With LAK, we obtain for dinickel orthosilicate spinel a volume per atom of 10 A^3/atom. In the lab, Ni2SiO4 (Fd-3m) shows a volume of 9.30 Å³/atom (293 K, diffraction).
With PBE+D3, we obtain for hexagonal CrH [P63/mmc] a volume per atom of 7 A^3/atom.
Calculations on delta-aluminium oxide hydroxide [Pmn21] with optB86b-vdW yield a volume per atom of 7 A^3/atom. Experimentally, it has a volume of 7.05 Å³/atom (diffraction).
With RPBE, we obtain for Cr3Si-type trimolybdenum silicide a volume per atom of 15 A^3/atom. As measured, it has a volume of 14.64 Å³/atom (diffraction).
Calculations on CrS (chromous sulfide) [C2/c] with LAK yield a volume per atom of 18 A^3/atom. Experimentally, CrS (P63/mmc) has a volume of 14.81 Å³/atom (diffraction).
Calculations on Pb2MnO4 [P-421c] with HSE yield a volume per atom of 15 A^3/atom. When Pb2MnO4 (P-421c) is measured, the volume is 14.98 Å³/atom (diffraction).
Calculations on trigonal lithium metaniobate with B3LYP yield a volume per atom of 11 A^3/atom. Measurements on it find a volume of 10.62 Å³/atom (300 K, diffraction).
With B3LYP, we obtain for CdSiO3 (cadmium metasilicate) [P21/c] a volume per atom of 13 A^3/atom. Experiment gives it a volume of 12.62 Å³/atom (293 K, diffraction).
Calculations on Rb2TeI6 [Fm-3m] with r²SCAN yield a volume per atom of 45 A^3/atom.
Calculations on GdRh2 [Fd-3m] with GGA-PBEsol yield a volume per atom of 17 A^3/atom.
Calculations on mohite (dicopper tin trisulfide) with LAK yield a volume per atom of 21 A^3/atom. Experiment gives Cu2SnS3 (Cc) a volume of 20.11 Å³/atom (diffraction).
Calculations on β-K2SO4-type thallous selenate with LAK yield a volume per atom of 19 A^3/atom. Experimentally, Tl2SeO4 (Pnma) has a volume of 18.84 Å³/atom (291 K, diffraction).
Calculations on RuIn3 [P42/mnm] with BLYP yield a volume per atom of 25 A^3/atom.
Calculations on CeRhIn5 [P4/mmm] with BEEF-vdW yield a volume per atom of 25 A^3/atom.
Calculations on Na2O2 (disodium peroxide) [P-62m] with r²SCAN yield a volume per atom of 12 A^3/atom. In experiments on it, the volume is 12.40 Å³/atom (diffraction).
With PBE0, we obtain for ZnB12O14(OH)10 [P21/c] a volume per atom of 9 A^3/atom. As measured, it has a volume of 8.94 Å³/atom (296 K, diffraction).